{"compound": "Hg2IrCu3", "space_group": "R-3m", "method": "HSE06", "cell volume per atom [A^3/atom]": 15.5}
{"compound": "monoclinic In2Ge2ScGaTe6", "space_group": "C2, No. 5", "method": "MACE-MPA-0 (machine-learned potential)", "cell volume per atom [A^3/atom]": 29.5}
{"compound": "orthorhombic Cu2In", "space_group": "Cmcm, No. 63", "method": "MACE-MPA-0 (machine-learned potential)", "cell volume per atom [A^3/atom]": 15.5}
{"compound": "orthorhombic MgCdZn", "space_group": "Imma, No. 74", "method": "mBEEF", "cell volume per atom [A^3/atom]": 19.1}
{"compound": "rhombohedral Al6Si5", "space_group": "R-3c, No. 167", "method": "r2SCAN", "cell volume per atom [A^3/atom]": 19.3}
{"compound": "monoclinic HgZnCdSe3", "space_group": "Cc, No. 9", "system": "[010] axis strained uniaxially by +1%", "method": "r2SCAN", "cell volume per atom [A^3/atom]": 26.9}
{"compound": "tetragonal HfTiNb2Ge2", "space_group": "I4mm, No. 107", "method": "HSE06", "cell volume per atom [A^3/atom]": 17.6}
{"compound": "γ-InSe", "method": "LDA", "cell volume per atom [A^3/atom]": 27.5}
{"compound": "antiperovskite Mg3NBi", "method": "PBEsol", "cell volume per atom [A^3/atom]": 16.9}
{"compound": "monoclinic TlHgFCl2", "space_group": "P21/m, No. 11", "method": "r2SCAN+rVV10", "cell volume per atom [A^3/atom]": 24.6}
{"compound": "orthorhombic ZrTiNbGa", "space_group": "Cmm2, No. 35", "method": "HSE06", "cell volume per atom [A^3/atom]": 18.2}
{"compound": "tetragonal Ta2CoRu5", "space_group": "I4/mmm, No. 139", "system": "at 1.5 GPa", "method": "MACE-MPA-0 (machine-learned potential)", "cell volume per atom [A^3/atom]": 14.4}
{"compound": "hexagonal PbMgSSe", "space_group": "P63mc, No. 186", "system": "at 1 GPa", "method": "r2SCAN+rVV10", "cell volume per atom [A^3/atom]": 26.4}
{"compound": "ThSi2-type YSi2", "method": "WC", "cell volume per atom [A^3/atom]": 18.9, "measured": "YSi2 (P6/mmm): volume = 17.53 Å³/atom (diffraction)"}
{"compound": "trigonal BaScMg2In2", "space_group": "P-3m1, No. 164", "method": "r2SCAN", "cell volume per atom [A^3/atom]": 29.0}
{"compound": "trigonal Au2Cd3", "space_group": "P-3m1, No. 164", "method": "LDA", "cell volume per atom [A^3/atom]": 19.9}
{"compound": "cubic BaSrNb2O6", "space_group": "Fm-3m, No. 225", "system": "at 10 GPa", "method": "AM05", "cell volume per atom [A^3/atom]": 12.7}
{"compound": "Zr4Nb4Al3Ga", "space_group": "Amm2", "method": "HSE06", "cell volume per atom [A^3/atom]": 19.2}
{"compound": "CaLiYIn", "space_group": "F-43m", "method": "BEEF-vdW", "cell volume per atom [A^3/atom]": 27.4}
{"compound": "rhombohedral In2Al5As6Bi", "space_group": "R3m, No. 160", "method": "PET-OMAD-S (machine-learned potential)", "cell volume per atom [A^3/atom]": 25.3}
{"compound": "tetragonal Sr2Ca2Bi2S", "space_group": "I4/mmm, No. 139", "method": "PBEsol", "cell volume per atom [A^3/atom]": 33.0}
{"compound": "cubic PdMn7", "space_group": "Fm-3m, No. 225", "system": "under biaxial strain of -1% in the (001) plane", "method": "SevenNet-l3i5 (machine-learned potential)", "cell volume per atom [A^3/atom]": 11.2}
{"compound": "WMoIrRh", "space_group": "Pmmm", "method": "PBEsol", "cell volume per atom [A^3/atom]": 14.5}
{"compound": "tetragonal Zn4IrCu", "space_group": "I4/mmm, No. 139", "method": "r2SCAN", "cell volume per atom [A^3/atom]": 16.3}